DFT results

1. Ca1 Sc3 [P-6m2, #187]: r2SCAN-L electronic DOS in a window of about ±0.2 eV centered on the Fermi energy 1.840 states/eV per atom, mean Fermi velocity ⟨vF⟩ 1.181 10⁵ m/s
2. Co1 Pd1 Zr4 [I422, #97]: HSE06 calculated energy band gap 0.00 eV
3. Bi1 Li1 Te2 [R-3m, #166]: LDA θD from elastic constants 194.6 K
4. Bi2 O1 Se2 [Cmc21, #36]: PBEsol+D3(BJ) effective mass of electrons 0.28 m₀
5. CsIrS2 [P63/mmc]: GGA-PBEsol E_form -0.75 eV atom⁻¹
6. Ag1 Cu1 Pb1 Se4 Zn1 [I-4, #82]: LDA (remark: without LO-TO splitting) highest optical phonon frequency at Γ 222 cm-1
7. N2 Nb1 Zr1 [C2/m, #12]: optB86b-vdW electronic DOS in a window of about ±0.4 eV centered on the Fermi energy 0.452 states/eV per atom
8. Mo1 V1 [Pm-3m, #221], superlattice with 1/1 periodicity: GGA-PBEsol bulk modulus B0 244 GPa
9. Ca1 N4 Sr1 Ti2 [P4mm, #99]: HSE06 calculated minimum direct band gap 1.904 eV
10. 2H-ZnS, uniaxial ε_[1-100] = +2.25%, ε⊥ = 0: PET-OMat-S (machine-learned potential) ΔE vs. the undeformed cell 3.809 meV atom⁻¹, longitudinal stress in uniaxial tension (+) or compression (−) 2.567 GPa
11. Mg1 O2 Zn1 [R3m, #160], under biaxial strain of -1.5% in the (0001) plane, other dimensions fixed: HSE06 calculated energy band gap 3.25 eV [experiment: Mg0.5Zn0.5O (alloy): band gap 4.5 eV (film)]
12. Al1 Cs1 Si1 [P-6m2, #187]: PET-MAD-S 1.6 (machine-learned potential) mean atomic volume 32.4 Å^3/atom
13. Ge1 H6 Na2 Si1 [Pm, #6]: r2SCANh+SOC calculated energy band gap 3.10 eV
14. Bi1 Pb2 Sr1 [P4/mmm, #123], -0.8% biaxial strain parallel to (110): LDA (VWN) electronic DOS in a window of about ±0.2 eV centered on the Fermi energy 0.567 states/eV per atom, mean Fermi velocity ⟨vF⟩ 6.193 10⁵ m/s
15. CrB-type CaSi [Cmcm, #63], -3% [100] uniaxial strain: BEEF-vdW electronic DOS in a window of about ±0.2 eV centered on the Fermi energy 0.441 states/eV per atom, mean Fermi velocity ⟨vF⟩ 3.918 10⁵ m/s, direction-averaged ωp 3.016 eV, ⟨ρλ⟩ (orientational average) 25.63 10⁻¹⁶ Ω m², ΔE vs. the undeformed cell 5.732 meV atom⁻¹, longitudinal stress in uniaxial tension (+) or compression (−) -2.514 GPa
16. K1 Li2 Rb1 S2 [P4mm, #99]: HSE06 calculated energy band gap 3.95 eV
17. WIr4Al3 [P4/mmm]: r²SCAN mean atomic volume 13.7 Å^3/atom
18. Ag1 Co4 Nb1 [F-43m, #216]: r²SCAN (remark: doubtful) E_form 0.05 eV atom⁻¹
19. BrCl [Cmcm], +1% biaxial strain in the (100) plane, other dimensions held: HSE06+D3 average distance from each atom to its closest neighbor 2.374 Å, shortest Cl nearest-neighbour distance 2.374 Å, maximum first-shell Cl–neighbour separation r_max 2.374 Å
20. Sc2CH2 [P-3m1, #164], -0.5% biaxial strain parallel to (0001): WC mean atomic volume 10.4 Å^3/atom
21. Cd1 K2 Se4 Si1 [I-42m, #121]: PET-OMAD-S (machine-learned potential) mean atomic volume 26.4 Å^3/atom
22. Au2 Nb1 Zr5 [P-4m2, #115]: GGA-PBEsol (remark: without LO-TO splitting) highest optical phonon frequency at Γ 258 cm-1
23. Ba1 Cd1 Sr2 Te4 [P2/m, #10]: HSE06 calculated minimum direct band gap 1.367 eV
24. Hf1 Sb2 Zr3 [P1, #1]: HSE06 calculated energy band gap 0.00 eV
25. In2Al4N3P3 [Cm]: HSE06 E_form -0.61 eV atom⁻¹
26. Mg4Cu4AsP3 [I4mm]: MACE-MPA-0 (machine-learned potential) G_Hill 39.40 GPa, aggregate Young's modulus Y (VRH) 103.7 GPa, largest normal-mode wavenumber at the simulation cell's Brillouin-zone center 298.9 cm-1, alloy formation enthalpy from the P4/nmm parent compounds MgCuAs and MgCuP 4.362 meV atom⁻¹, Poisson's ratio (Voigt–Reuss–Hill average) 0.316, longitudinal sound velocity vl (polycrystalline) 5.628 km s⁻¹
27. Sr1 Te4 Y2 [P2/m, #10]: WC calculated energy band gap 0.64 eV
28. Be1 Cd3 Se1 Te3 [Cm, #8]: GGA-PBEsol E_form -0.37 eV atom⁻¹
29. Cd3 Hg2 Mg1 S6 [P3m1, #156]: r²SCAN calculated energy band gap 0.79 eV
30. Cs2 F4 Rb1 Tl1 [P2/m, #10]: PET-MAD-S 1.6+D3(BJ) (machine-learned potential) G_Hill 12.22 GPa, aggregate Young's modulus Y (VRH) 32.30 GPa, Poisson's ratio (Voigt–Reuss–Hill average) 0.322, longitudinal sound velocity vl (polycrystalline) 2.919 km s⁻¹, shear sound speed (polycrystalline) 1.496 km s⁻¹, θD from elastic constants 172.9 K
31. MgSiO3 post-perovskite, uniaxial ε_[010] = +2%, ε⊥ = 0: r²SCAN lowest zone-centre optic mode frequency (negative when imaginary) 183.3 cm-1, mean high-frequency relative permittivity 3.193, orientationally averaged refractive index in the long-wavelength limit 1.787 [experiment: unstrained MgSiO3 (Pbca): electronic permittivity 2.66 (along c, 60 K, polarised infrared reflectance); unstrained MgSiO3 (phase not stated): refractive index 1.65 (at 589 nm)]
32. Hg1 Pb2 Se1 Te2 [P1, #1]: HSE12s calculated energy band gap 0.97 eV